DFT results

[SevenNet-0 (machine-learned potential)] HfZr2Ti3N6 (No. 12): cell volume per atom = 10.9 Å³/atom
[PBEsol] Ta2O5 (No. 65): cell volume per atom = 13.8 Å³/atom [expt.: Ta2O5 (Pmmm): volume 12.73 Å³/atom (diffraction)]
[PBE+D3(BJ)] HfZr3Se8 (No. 164): cell volume per atom = 24.3 Å³/atom
[PBE] HfSiO4 (No. 65): cell volume per atom = 10.4 Å³/atom [expt.: HfSiO4 (I41/amd): volume 10.73 Å³/atom (diffraction)]
[PBEsol] CdPbSSe (No. 119): cell volume per atom = 24.2 Å³/atom
[rigid-ion Morse (force field)] α-quartz SiO2: cell volume per atom = 12.7 Å³/atom [expt.: volume 12.58 Å³/atom (diffraction)]
[PBEsol] ilmenite CdTiO3: cell volume per atom = 11.8 Å³/atom [expt.: volume 11.85 Å³/atom (diffraction)]
[PET-OMat-S+D3(BJ) (machine-learned potential)] 4H-SiC: cell volume per atom = 10.3 Å³/atom [expt.: SiC (R3m): volume 10.33 Å³/atom (diffraction)]